Simulation summary

Calculations on ScNbO₄ (P4̄m2, #115) (at 2 gigapascals) with GW (G0W0 from PBE) yield a computed lowest direct band-gap energy E_dir of 3.242 eV. Measurements on ScNbO4 (monoclinic wolframite-type, P2/c) at ambient pressure find a band gap of 4.8 eV (powder, UV-vis diffuse reflectance). Calculations on ordered ZrBr₂.₅Cl₁.₅ (P1, #1) with PBE+D3(BJ) (remark: doubtful) yield an effective mass of electrons of 3.41 m_0. With DFT-PBEsol, we obtain for normal spinel Mg₂SnO₄ (Fd3̄m, #227) (at 5 gigapascals) a lattice parameter a of 8.493 Å, a ρ of 5.017 g cm⁻³, an average nearest-neighbor distance ⟨d_NN⟩ of 1.988 Å, a minimum first-shell distance around O of 1.962 Å, a longest O–neighbour distance in the first coordination sphere of 2.055 Å and a ΔV/V of -3.032 %. Experiment gives Mg2SnO4 (Fd-3m) at ambient pressure a density of 4.74 g/cm³. Experiment gives Mg2SnO4 (spinel, Fd-3m) at ambient pressure a = 8.58 Å. With DFT (LDA), we obtain for HfSnO4 (Cmmm) (+0.8% biaxial strain in the (100) plane) a hole effective mass (harmonic mean over directions) of 1.644 m_0, an E_strain of 2.496 meV atom⁻¹ and an average in-plane normal stress (+ tensile, − compressive) of 4.316 GPa. With DFT (LDA), we obtain for BaSrZr2O6 (Pmm2) (+2.4% uniaxial strain along [001]) (remark: doubtful) a hole effective mass (harmonic mean over directions) of 1.792 m_0. With DFT-PBE, we obtain for LiFeNbO₄ (Imma, #74) (shear strain of +4.5% between the [100] and [010] directions) an average nearest-neighbor distance ⟨d_NN⟩ of 2.017 Å, a minimum first-shell distance around O of 1.991 Å and a longest O–neighbour distance in the first coordination sphere of 2.212 Å. Calculations on YCo3B4O12 (R32) with DFT-r2SCAN yield a computed gap between occupied and unoccupied bands at the sampled k-points (may overestimate the band gap, reported as 0 below 0.1 eV) of 1.61 eV. With r²SCAN+D3(BJ), we obtain for cinnabar-type HgO a hole effective mass (harmonic mean over directions) of 1.569 m_0. Calculations on ordered Mo₀.₅W₀.₅S₀.₅Se₁.₅ (P3m1, #156) with rev-vdW-DF2 yield a lattice parameter a of 3.268 Å, a c-axis lattice parameter of 12.88 Å, a ρ of 7.650 g cm⁻³, an average nearest-neighbor distance ⟨d_NN⟩ of 2.502 Å, a minimum first-shell distance around Se of 2.539 Å and a longest Se–neighbour distance in the first coordination sphere of 2.541 Å. With LDA (VWN), we obtain for YAlO3 (Imma) a hole effective mass (harmonic mean over directions) of 0.956 m_0. With DFT-PBEsol, we obtain for Hg3SeTe2 (P3m1) a volume of 33 Å3/atom. With DFT-PBE, we obtain for Ta₃Te₄ (C2/m, #12) a formation energy of -0.2 eV/atom.